First-principles data

Within PET-OMAD-S+D3(BJ) (machine-learned potential), In2Al3BN6 in Cm is found to have a volume per atom of 11 Å3/atom.
In experiments on GeO2 (P42/mnm) at ambient pressure, the volume is 9.21 Å³/atom (diffraction). Within PBEsol, tetragonal germanium dioxide (at 12 GPa) is found to have a volume per atom of 9 Å3/atom.
B$_2$NP in P-6m2 was studied in LDA, where its volume per atom equals 13 Å3/atom.
CdZnS2 in P-4m2 was studied in PBEsol, where its volume per atom equals 22 Å3/atom.
VNbC2 in P-6m2 (at 5 GPa) was studied in LDA (remark: doubtful), where its volume per atom equals 10 Å3/atom.
SnGeSeTe in Pm (at 0.5 GPa) was studied in rev-vdW-DF2, where its volume per atom equals 27 Å3/atom.
Measurements on Ta (P-421m) find a volume of 18.34 Å³/atom (diffraction). face-centered cubic tantalum was studied in PBE, where its volume per atom equals 19 Å3/atom.
ordered PbS$_{0.75}$Se$_{0.25}$ in Pmmm (-2.4% biaxial strain in the (001) plane) was studied in PET-OMat-S (machine-learned potential), where its volume per atom equals 27 Å3/atom.
Within PBE, SiGe$_3$N$_4$O$_2$ in P1 (-0.8% uniaxial strain along [010]) is found to have a volume per atom of 14 Å3/atom.
In experiments on unstrained CdSe (P63mc), the volume is 28.05 Å³/atom (diffraction). Within PBE+D3(BJ), wurtzite CdSe in P63mc (+0.8% biaxial strain in the (11-20) plane) is found to have a volume per atom of 29 Å3/atom.
Lu$_2$TaNbO$_8$ in P2 (-0.75% uniaxial strain along [100]) was studied in PBE, where its volume per atom equals 12 Å3/atom.
ordered Ga$_{0.2}$Al$_{0.8}$Sb in R3m (+0.75% biaxial strain in the (0001) plane) was studied in LDA, where its volume per atom equals 29 Å3/atom.
Within PBEsol, ordered Hf$_{0.5}$Zr$_{0.5}$N in C2/m is found to have a volume per atom of 12 Å3/atom.
Within PBE+D3(BJ), SnGeSe4 in P2/m is found to have a volume per atom of 24 Å3/atom.
Within rigid-ion Morse (force field), SrBaTi$_2$O$_6$ in Fm-3m is found to have a volume per atom of 12 Å3/atom.
Within SCAN, MoSiC$_2$ in P-4m2 is found to have a volume per atom of 12 Å3/atom.